Compound	Space group	experimental value	Functional	r²SCAN orientation-averaged coefficient of linear thermal expansion at 300 K [×10⁻⁶ K⁻¹]	r²SCAN mean coefficient of linear thermal expansion (CLTE) between 300 and 1000 K [×10⁻⁶ K⁻¹]	r2SCAN Grüneisen parameter γ at 300 K	r2SCAN thermal pressure coefficient at 300 K [MPa/K]
rhombohedral magnesium orthosilicate	R-3, No. 148	Mg2SiO4 (Pnma): Grüneisen parameter = 1.29 (300 K, from measured expansion); Mg2SiO4 (forsterite, Pnma): linear thermal expansion coefficient = 10 10⁻⁶/K (typical commercial ceramic)	r2SCAN, quasi-harmonic to first order	1.1	2.8	0.16	0.36